Calculated properties

Crystal	Symmetry	Case	Theory	Remark	Volume [Å³/atom]	lab value
zinc-blende AlAs	F-43m	-	HSE06+D3	-	22.1	volume = 22.67 Å³/atom (diffraction)
face-centered cubic Pt	-	-	revTPSS	-	15.0	volume = 15.08 Å³/atom (diffraction)
Ba4Ag3Ge20	Pm-3n	-	BLYP	-	26.6	volume = 23.59 Å³/atom (diffraction)
IrS2	Pnma	-	optB88-vdW	-	17.2	volume = 16.54 Å³/atom (diffraction)
alpha-InCl	P213	-	r2SCANh	-	29.7	volume = 29.56 Å³/atom (diffraction)
diopside (CaMgSi2O6)	C2/c	on the r2SCAN structure	AFQMC	in a supercell of 20 atoms, carried to the infinite crystal by the RPA	11.0	volume = 10.97 Å³/atom (diffraction)
hexagonal La2O3	P-3m1	-	BEEF-vdW	-	16.9	La2O3 (Ia-3): volume = 18.62 Å³/atom (diffraction)
perovskite BaZrS3	Pnma	-	r2SCAN+rVV10	-	24.9	-